InSc2Y2N5 [No. 8] by PET-OMat-S (machine-learned potential) => bulk modulus K 163 GPa
Nb2TaSe6 [No. 12] by PBE+D3(BJ) => formation energy from the elements -0.83 eV/atom
Al2ScYN4 [No. 12] by GGA-PBEsol => shear sound speed (polycrystalline) 4.927 km s⁻¹, Debye temperature from elastic wave velocities 743.1 K
ZrHf [No. 187], at a pressure of 1.5 GPa by MACE-MPA-0 (machine-learned potential) (remark: without LO-TO splitting) => maximum zone-center phonon frequency (no LO-TO splitting) 91 cm^-1
red lead (Pb3O4) by GGA-PBEsol => harmonic average of the effective mass of holes over crystal directions 1.081 m_0
Cs (caesium) [No. 229], +1.5% (111) biaxial strain by GGA-PBE => near-Fermi-level density of states (DOS, window half-width ≈ 0.2 eV) 1.267 states/eV per atom, mean Fermi speed 5.533 10⁵ m/s, strain energy 0.200 meV atom⁻¹, mean in-plane stress (negative in compression) 0.042 GPa
B2NP [P-6m2] by optB88-vdW => lowest optical phonon frequency at Γ (imaginary shown as negative) -267.6 cm^-1
InSbSe2Te [No. 160] by PET-OMAD-S+D3(BJ) (machine-learned potential) (remark: without LO-TO splitting) => maximum zone-center phonon frequency (no LO-TO splitting) 197 cm^-1
NbN [P63/mmc], on the lattice of HfN by LDA (VWN) => near-Fermi-level density of states (DOS, window half-width ≈ 0.2 eV) 0.319 states/eV per atom
InScAl2Sb4 [Pmm2], on the lattice of InGaAl2Sb4 by GGA-PBEsol => mean distance to the closest neighbouring atom 2.669 Å, average nearest-neighbor distance at the 4-coordinate Sc site 2.770 Å
Si2CGe [No. 156], -1.2% strain applied along the [0001] axis by PET-OMat-S (machine-learned potential) => volume per atom 15.3 Å³/atom
cubic antiperovskite ZnMn3C, ferromagnetic (111) planes stacked antiferromagnetically by GGA-PBE => volume per atom 11.3 Å³/atom
AlGaIn2Sb4 [No. 25] by GGA-PBE => Debye temperature from elastic wave velocities 218.3 K
Ga3PAs2 [No. 156], -1% strain applied along the [1-100] axis by MACE-MPA-0 (machine-learned potential) => strain energy 0.695 meV atom⁻¹, uniaxial stress (+ tensile, − compressive) -0.976 GPa
paraelectric lithium metatantalate, uniaxial [1-100] strain of -2.25%, laterally clamped by GGA-PBEsol => lowest optical phonon frequency at Γ (imaginary shown as negative) -179.8 cm^-1
Au2GeP2 [No. 63] by GGA-PBE => lowest optical phonon frequency at Γ (imaginary shown as negative) -37.81 cm^-1
Ge2ZrTiO6 [I4mm] by GGA-PBE (remark: without LO-TO splitting) => maximum zone-center phonon frequency (no LO-TO splitting) 840 cm^-1
Co2PtSi6 [No. 71] by revPBE => near-Fermi-level density of states (DOS, window half-width ≈ 0.2 eV) 0.295 states/eV per atom
GaIn4AlTe3Se3, atomically thin sheet, biaxially strained in plane by -0.75% by GGA-PBEsol => electron band mass 0.15 m_0
Pb2ZrSnO6 [Pmm2] by GGA-PBEsol => E − E(Imm2 ordering) 8.136 meV atom⁻¹
Pt3SSe5 [No. 156], -1% (0001) biaxial strain by PBE+D3(BJ) => near-Fermi-level density of states (DOS, window half-width ≈ 0.2 eV) 0.224 states/eV per atom, strain energy 2.370 meV atom⁻¹, mean in-plane stress (negative in compression) -1.949 GPa
Pt6GeSi2 [No. 174] by LAK (remark: doubtful: it includes the strain energy of another functional's geometry) => formation energy from the elements -0.53 eV/atom
CuAu-ordered Ga2AsP, +1% (001) biaxial strain by GGA-PBEsol => volume per atom 22.0 Å³/atom
NbTi4N5 [No. 139] by MACE-MPA-0 (machine-learned potential) => Voigt–Reuss–Hill shear modulus 146.3 GPa, Hill-averaged Young's modulus 368.9 GPa, elastic constant C11 451.9 GPa, elastic constant C12 229.5 GPa, elastic constant C13 105.1 GPa, elastic constant C33 525.7 GPa
GeS (germanium(II) sulfide), atomically thin sheet, uniaxial strain ε_yy = -0.8%, y in-plane and ⊥ shortest lattice vector by GGA-PBEsol => unit-cell parameter a 3.759 Å, mean distance to the closest neighbouring atom 2.374 Å, vertical height h between the lowest and highest atoms 2.400 Å, min. Ge–1NN distance 2.374 Å, maximum first-shell bond length around germanium 2.517 Å, in-plane lateral strain 0.378 %
IrGe [No. 62], +1% (001) biaxial strain by optB88-vdW => volume per atom 16.5 Å³/atom; vs measured: unstrained IrGe (Pnma): volume 15.37 Å³/atom (diffraction)
CoCu3 [Pmmm], +3% biaxial strain in the (001) plane, other dimensions held by MEAM (force field) => strain energy 22.15 meV atom⁻¹, mean in-plane stress (negative in compression) 9.253 GPa
MoLu2N2O2 [No. 187] by GGA-PBEsol => magnetic moment 0.09 Bohr magnetons per atom
pyrite-type nickel disulphide [No. 205], (001) biaxial strain, ε_∥ = +2%, ε_⊥ = 0 by PET-MAD-S 1.6 (machine-learned potential) => strain energy 7.593 meV atom⁻¹, mean in-plane stress (negative in compression) 3.935 GPa
InGaAsP [Pm] by GGA-PBE => density ρ 4.825 g/cm^3, mean distance to the closest neighbouring atom 2.472 Å
In3Al5Sb8 [Cm], +1% biaxial strain in the (010) plane by GGA-PBEsol => volume per atom 31.5 Å³/atom
NiNd2O4 [No. 139], -1% (110) biaxial strain by LAK => magnetic moment 0.86 Bohr magnetons per atom